Computed values

| formula | space group | theory | calculated band-gap energy [eV] | experiment |
|---|---|---|---|---|
| stibnite antimony sulfide | - | r2SCAN+D3(BJ) | 1.47 | band gap = 1.73 eV (orthorhombic layered stibnite, single crystal, UV-visible absorption) |
| Al3InP4 | I-42m, No. 121 | DFT (PBEsol) | 1.57 | - |